Simulation summary

Formula  Symmetry  expt.  Method  Remark  Result
La$_6$CSe$_3$S$_2$  No. 12  -  r2SCAN+rVV10  -  real part of the dielectric function at 633 nm 1.2; imaginary part of the dielectric constant at a wavelength of 633 nm 3.1
HfTaMo$_2$ intermetallic  No. 123  -  r2SCAN  -  EFG tensor eigenvalue V$_{zz}$ for Hf -1.74 ×10²¹ V/m²; EFG asymmetry parameter η at the Hf site 0.00; Hf quadrupolar coupling constant C$_Q$ (absolute value) 142 MHz; highest ν$_{NQR}$(Hf) 30.5 MHz; EFG tensor eigenvalue V$_{zz}$ for Ta 1.89 ×10²¹ V/m²; EFG asymmetry parameter η at the Ta site 0.00
La3Fe2Ga3  C2/m  -  r2SCAN  -  maximum ρλ over the transport axes 27.5 ×10⁻¹⁶ Ω m²; spin polarization of the current 9 %
rubidium strontium protactinium selenide (Rb$_3$Sr$_2$PaSe$_6$)  No. 12  -  r2SCAN+rVV10 shifted to the HSE06 gap  -  refractive index in the long-wavelength limit 2.13; ion-clamped dielectric constant 4.53; RI at 589 nm 2.25; Δn (long-wavelength limit) 0.053; birefringence at 589 nm 0.074; Abbe number 11
Cs(UO$_2$)$_2$(C$_2$O$_4$)$_2$(OH)·H$_2$O  No. 11  -  r2SCAN+U  -  E$_{hull}$ 64 meV atom⁻¹; calculated density 4.06 g cm⁻³
strontium tin telluride (SrSnTe$_2$)  No. 14  -  r2SCAN+rVV10  -  Te 5p-band center vs. VBM (occupied states) -2.32 eV
C$_{10}$H$_{12}$Nd$_2$O$_{14}$  No. 2  -  r2SCAN+rVV10  -  ΔE$_f$ -1.3 eV atom⁻¹
TaFeCoSn intermetallic  No. 216  -  r2SCAN  -  dip position in the reflection spectrum 520 nm; R$_{min}$ at the reflectivity dip 51 %
Ca$_4$RhAg$_2$ intermetallic  No. 166  -  r2SCAN  -  cell volume per atom 26 Å³/atom
GaC3NH12  R3m  -  r2SCAN+rVV10  -  Ga quadrupolar coupling constant C$_Q$ (absolute value) 78.4 MHz; highest ν$_{NQR}$(Ga) 39.2 MHz; EFG tensor eigenvalue V$_{zz}$ for C 3.06 ×10²¹ V/m²; EFG asymmetry parameter η at the C site 0.06
Au10Al2Bi  Fmmm  -  r2SCAN  -  cell volume per atom 19 Å³/atom
RaPoI  Immm  -  r2SCAN+rVV10 shifted to the HSE06 gap  -  calculated absorption edge offset above E$_g$ 1.83 eV; direct absorption onset at α = 10 μm⁻¹ 2.81 eV; direct-transition absorption coefficient α(589 nm) 0.068 per μm; photovoltaic efficiency limit of a 0.5 μm film from direct optical transitions 4.3 %
Y$_2$Co$_2$SnSiC  No. 8  -  r2SCAN  -  number of electrons in occupied 5p states per Sn atom 3.0; normalized first moment of the occupied Sn 5p projected density of states about E$_F$ -3.06 eV; number of electrons in occupied 3p states per Si atom 3.0; normalized first moment of the occupied Si 3p projected density of states about E$_F$ -3.25 eV; number of electrons in occupied 2p states per C atom 3.3; normalized first moment of the occupied C 2p projected density of states about E$_F$ -4.17 eV
Ta$_3$Te$_4$S$_2$  No. 156  -  r2SCAN+rVV10  -  total DOS at the Fermi energy calculated with SOC 0.77 per eV per atom
Nb$_6$VRh intermetallic  No. 200  -  r2SCAN  -  ε$_2$ at 3 eV excluding the intraband (Drude) term 17; ε$_2$ at 5 eV excluding the intraband (Drude) term 13
Li$_3$Sn$_2$ intermetallic  No. 11  -  r2SCAN  -  average partial charge on lithium by Bader partitioning 0.86 e; average partial charge on tin by Bader partitioning -1.29 e
titanium palladium phosphide (Ti$_2$PdP$_2$)  No. 194  -  r2SCAN  metallic, and in good metals electrons carry most of the heat  bulk/shear modulus ratio 4.67; longitudinal sound velocity 5.88 km/s; transverse sound velocity 2.40 km/s; average sound velocity 2.72 km/s; θ$_D$ 325 K; κ$_{ph}$,min 0.96 W m-1 K-1
Pd6Cu3Sn  P21/m  -  r2SCAN  -  Pd 4d partial density of states at the Fermi level per eV per Pd atom 0.28; Cu 3d partial density of states at the Fermi level per eV per Cu atom 0.17; Sn 5s partial density of states at the Fermi level per eV per Sn atom 0.087; Sn 5p partial density of states at the Fermi level per eV per Sn atom 0.31
Rb2NaCrOF5  Fmm2  -  HSE06  -  calculated electronic band gap 2.5 eV
strontium palladium antimonide (Sr$_2$Pd$_6$Sb$_3$)  No. 189  -  r2SCAN  -  cell volume per atom 22 Å³/atom
Rh6Ga5Si  Immm  -  r2SCAN  -  DOS at E$_F$ 0.32 per eV per atom
rubidium nickel palladium oxide (Rb$_2$NiPd$_2$O$_6$)  No. 12  -  r2SCAN+U  -  effective mass of electrons 2.00 m₀
lanthanum bismuth tin oxide (La$_3$BiSn$_4$O$_{14}$)  No. 166  -  r2SCAN  -  energy separation ΔE to the next valence band 0.00 eV
K$_3$At$_2$Cl  No. 164  -  r2SCAN+rVV10  -  E$_{hull}$ 22 meV atom⁻¹; calculated density 3.93 g cm⁻³; formation energy with SOC -1.656 eV atom⁻¹
Ag$_2$SeF$_6$  No. 12  -  r2SCAN  -  effective mass of electrons 1.30 m₀
NbV$_2$Au$_2$ intermetallic  No. 139  -  r2SCAN  -  ΔE$_f$ -0.1 eV atom⁻¹
C14H8Mn2N12W  P-1  -  r2SCAN+rVV10  -  dE_g/dP -170 meV/GPa; calculated volumetric deformation potential of the energy gap 3.37 eV; calculated volume deformation potential of the minimum direct band gap 3.66 eV; logarithmic volume derivative of the magnetic moment -0.01; bulk modulus B 19.8 GPa
Y$_3$Rh intermetallic  No. 63  -  r2SCAN  -  average atomic basin volume of yttrium from Bader analysis 24.1 Å^3; average atomic basin volume of rhodium from Bader analysis 37.2 Å^3
Ti$_2$VNi intermetallic  No. 123  -  r2SCAN  -  EFG tensor eigenvalue V$_{zz}$ for Ti 1.30 ×10²¹ V/m²; EFG asymmetry parameter η at the Ti site 0.00; Ti quadrupolar coupling constant C$_Q$ (absolute value) 7.78 MHz; highest ν$_{NQR}$(Ti) 1.67 MHz; EFG tensor eigenvalue V$_{zz}$ for V 3.88 ×10²¹ V/m²; EFG asymmetry parameter η at the V site 0.00
Mo$_5$SiB$_2$  No. 140  bulk modulus 277 GPa (single crystal, isotropic average of single-crystal elastic constants)  r2SCAN  -  compression modulus 285 GPa
thorium telluride (Th$_7$Te$_{12}$)  No. 174  -  r2SCAN+rVV10  metallic, and in good metals electrons carry most of the heat  bulk/shear modulus ratio 2.21; longitudinal sound velocity 3.69 km/s; transverse sound velocity 1.96 km/s; average sound velocity 2.19 km/s; θ$_D$ 207 K; κ$_{ph}$,min 0.43 W m-1 K-1
AgSiP  No. 160  -  r2SCAN  -  basal-plane hole effective mass 1.9 m₀; c-axis hole mass m$_h$,c 0.15 m₀